Computed values

formula	symmetry	case	expt.	theory	remark	volume [Å³ per atom]
HfTi2BaO6	R32	at a pressure of 3 GPa	-	PBEsol	-	11.7
beta-TiPt	-	-	volume 16.26 Å³/atom (diffraction)	r2SCAN	-	15.8
SnSi4CGe4	R3m	at a pressure of 2 GPa	-	PET-MAD-S 1.6 (machine-learned potential)	-	19.9
Ru2PtNi	P3m1	-0.5% biaxial strain in the (0001) plane	-	PBEsol	-	13.1
FeSrCO2	P4/mmm	-1.2% isotropic strain within the (100) plane	-	SevenNet-l3i5 (machine-learned potential)	-	12.1
GaIn2Te4	P3m1	-	-	LDA	-	32.0
Al3B3N4P2	Amm2	-	-	PBE+D3(BJ)	-	13.0
ZrBr3	P63/mcm	-	-	PBE+D3(BJ)	-	30.2
Lu2YLaO6	R32	-	-	MACE-MPA-0 (machine-learned potential)	-	14.4
Zr2Mo3C3Sn2	P3m1	-	-	PET-OMAD-S (machine-learned potential)	-	17.7
Mn2OTe	R-3m	-	-	PBEsol	-	15.1
MnFeCoPd	Amm2	+1.5% biaxial strain in the (001) plane	-	PBE	-	13.5
AlB3N4	Pmm2	at a pressure of 1.5 GPa	-	PBE+D3(BJ)	-	9.9
ordered Al0.5Ga0.5As	Cm	-	-	PBEsol	-	23.0
PdPtNb6	P4/mmm	+1% isotropic strain within the (110) plane	-	PET-OMAD-S (machine-learned potential)	-	16.9
hcp Zn	P63/mmc	-	volume 15.21 Å³/atom (diffraction)	SevenNet-l3i5 (machine-learned potential)	-	15.5
Pb6SeTe5	C2/m	+2.4% biaxial strain in the (100) plane	-	PBE	-	35.2
Co2P	Fm-3m	-	Co2P (Pnma): volume 10.92 Å³/atom (diffraction)	PBE	-	11.4
BiNbBaNaO6	F-43m	at a pressure of 16 GPa	-	PBEsol	-	13.3
SiC	P-6m2	-	SiC (R3m): volume 10.36 Å³/atom (diffraction)	PBEsol	-	8.9
MnKRbF4	I4mm	-1.5% isotropic strain within the (100) plane	-	SevenNet-0+D3(BJ) (machine-learned potential)	-	17.2
CdPbS2	P3m1	at a pressure of 1 GPa	-	CHGNet 0.3.0 (machine-learned potential)	-	29.2
HfCrGa4	Pmmm	-	-	PBE	-	16.9
In6As5N	P31m	-	-	LDA	-	25.0
Zn2CdO3	P3m1	-	-	MACE-MPA-0 (machine-learned potential)	-	13.8
SnSSe	P2/m	-	-	r2SCAN+D3(BJ)	-	24.7
rhombohedral WS2	-	at a pressure of 4.5 GPa	WS2 (R3m) at ambient pressure: volume 17.74 Å³/atom (diffraction)	GFN1-xTB (tight binding)	-	15.9
ordered Pb2Hf0.5Zr0.5SnO6	Amm2	+0.5% isotropic strain within the (100) plane	-	PBEsol	-	14.1
AuBe5-type Ni5Hf	-	at a pressure of 10 GPa	-	PBE	-	11.9
Al2Mg3O6	R3m	-1.6% isotropic strain within the (0001) plane	-	PBEsol	-	10.3
CrTi2WN4	P-3m1	-	-	SevenNet-0 (machine-learned potential)	not the ground state	9.6
AlScO3	R3c	-	AlScO3 (Pnma): volume 9.30 Å³/atom (283 K, diffraction)	PBEsol	-	9.8